DFT results

At the r²SCAN + SOC level, TbRuAsO (P4/nmm, no. 129) (remark: The undoped crystal's own electrons and holes change the coefficient by 10 μV/K or more up to 10²¹ per cm³ at 300 K, up to 10²¹ at 600 K and up to 10²¹ at 900 K, and the second set's often at heavier doping and lower temperature too. Those values hang on the overlap, and on giving electrons and holes the same relaxation time. r2SCAN can close a real gap. In the DFT code and without spin-orbit coupling, HSE06 gives these bands no gap) shows an undoped Seebeck coefficient at 300 K in the density-of-states scattering model of 4 uV/K, an undoped Seebeck coefficient at 600 K in the density-of-states scattering model of -1 uV/K and an undoped Seebeck coefficient at 900 K in the density-of-states scattering model of -11 uV/K.
According to r²SCAN, Gd₂W₂O₉ (P2₁/c, no. 14) (temperature: 300 K) has a lattice thermal conductivity along the a axis of 3.5 W m⁻¹ K⁻¹, a lattice thermal conductivity along [010] of 1.7 W m⁻¹ K⁻¹ and a κph ∥ c of 2.9 W m⁻¹ K⁻¹.
According to r²SCAN, SmScO₃ (Pnma, no. 62) has a one-dimensional rms displacement of Sm atoms at 0 K of 0.032 angstrom, a one-dimensional rms displacement of Sc atoms at 0 K of 0.039 angstrom and a one-dimensional rms displacement of O atoms at 0 K of 0.056 angstrom.
Measurements on SnPO3F (P21/c) find a volume of 14.88 Å³/atom (diffraction). According to r²SCAN+rVV10, SnPO₃F (P2₁/c, no. 14) has an average volume per atom of 14.5 A^3/atom.
At the r²SCAN+rVV10 level, RbNdSe₂ (R3̄m, no. 166) shows a formation energy of -2.02 eV atom⁻¹.
At the r²SCAN + SOC level, CaSn₄Te₅ (Immm, no. 71) (remark: The undoped crystal's own electrons and holes change the coefficient by 10 μV/K or more up to 10¹⁸ per cm³ at 600 K and up to 10¹⁹ at 900 K, and the second set's often at heavier doping and lower temperature too. Those values hang on the gap, and on giving electrons and holes the same relaxation time. r2SCAN usually makes a gap too narrow. HSE06 gives these bands a gap of 0.40 eV) shows a Sc (undoped, 300 K) of 148 uV/K, a Sc (undoped, 600 K) of 120 uV/K and a Sc (undoped, 900 K) of 81 uV/K.
At the r²SCAN+U and HSE06 level, Bi2MnGaO6 (P1) (remark: signs depend on the cell's orientation) shows a piezoelectric stress coefficient e21 of -1.78 C m⁻², a piezoelectric stress coefficient e22 of -3.28 C m⁻², a piezoelectric stress coefficient e23 of -0.40 C m⁻², a piezoelectric stress coefficient e24 of -0.13 C m⁻², a piezoelectric stress coefficient e25 of 0.47 C m⁻² and a piezoelectric stress coefficient e26 of 0.27 C m⁻².
According to r²SCAN, Ti₆Pd₇Al₁₆ (Fm3̄m, no. 225) has a one-dimensional rms displacement of Ti atoms at 298 K of 0.113 angstrom, a one-dimensional rms displacement of Pd atoms at 298 K of 0.074 angstrom and a one-dimensional rms displacement of Al atoms at 298 K of 0.077 angstrom.
According to r²SCAN + SOC, LiSr2Si3 (Fddd) (remark: The undoped crystal's own electrons and holes change the coefficient by 10 μV/K or more up to 10²⁰ per cm³ at 300 K, up to 10²⁰ at 600 K and up to 10²¹ at 900 K, and the second set's often at heavier doping and lower temperature too. Those values, of which some even have their sign reversed, hang on the gap, and on giving electrons and holes the same relaxation time. r2SCAN usually makes a gap too narrow. HSE06 gives these bands no gap) has a σ/τ at zero doping and T = 300 K of 2.2 ×10¹⁸ per Ω m s, a σ/τ at zero doping and T = 600 K of 6.9 ×10¹⁸ per Ω m s and a σ/τ at zero doping and T = 900 K of 12 ×10¹⁸ per Ω m s.
According to r²SCAN and r²SCAN+rVV10, MgZnTe₂ (Pmn2₁, no. 31) has an index of refraction for a-polarized light of 2.495, a nb of 2.466 and an index of refraction for c-polarized light of 2.516.
Experimentally, Mo3Ge (Pm-3n) has an electron–phonon coupling constant of 0.46 (A15, by McMillan's formula, disordered sample, residual resistivity about 45 uohm cm, mu*=0.1) and a superconducting temperature of 1.43 K. At the r²SCAN level, A15 Mo₃Ge shows a λep of 0.47, a relative contribution of the three lowest phonon branches to λ of 10 %, a Tc of 1.2 K, an anisotropic superconducting transition temperature of 1.3 K, a McMillan superconducting critical temperature of 1.4 K and a Tc (Allen-Dynes) of 1.4 K.
According to r²SCAN+U and HSE06, Co₃V₂O₈ (Cmc2₁, no. 36) has a maximum thickness-shear electromechanical coupling coefficient k² of 0.1 %, a maximum clamped-film piezoelectric constant e31,f of 0.10 C m⁻² and a (e31,f²/ε)_max of 0.1 GPa.
At the r²SCAN+rVV10 level, CsMgI₃ (P6₃/mmc, no. 194) shows a Cs phonon band center of 39 cm-1, a Mg phonon band center of 196 cm-1 and an I phonon band center of 69 cm-1.
According to r²SCAN, AgAlSeS (I2₁2₁2₁, no. 24) (remark: without LO-TO splitting) has a highest-frequency Γ mode without LO–TO splitting of 429 cm-1.
At the r²SCAN + SOC level, Au3GeP7 (P21/m) (remark: The undoped crystal's own electrons and holes change the coefficient by 10 μV/K or more up to 10²⁰ per cm³ at 300 K, up to 10²¹ at 600 K and up to 10²¹ at 900 K, and the second set's often at heavier doping and lower temperature too. Those values hang on the overlap, and on giving electrons and holes the same relaxation time. r2SCAN can close a real gap. HSE06 gives these bands no gap) shows a ratio of electrical conductivity to relaxation time along the highest-conductivity axis at 300 K without doping of 29 ×10¹⁸ per Ω m s, a ratio of electrical conductivity to relaxation time along the highest-conductivity axis at 600 K without doping of 33 ×10¹⁸ per Ω m s, a ratio of electrical conductivity to relaxation time along the highest-conductivity axis at 900 K without doping of 38 ×10¹⁸ per Ω m s, an electrical conductivity divided by relaxation time (undoped, second-best conducting axis, 300 K) of 28 ×10¹⁸ per Ω m s, an electrical conductivity divided by relaxation time (undoped, second-best conducting axis, 600 K) of 31 ×10¹⁸ per Ω m s and an electrical conductivity divided by relaxation time (undoped, second-best conducting axis, 900 K) of 35 ×10¹⁸ per Ω m s.
At the r²SCAN+U level, In₂Cr₃O₈ (C2/m, no. 12) shows a formation energy of -2.11 eV atom⁻¹.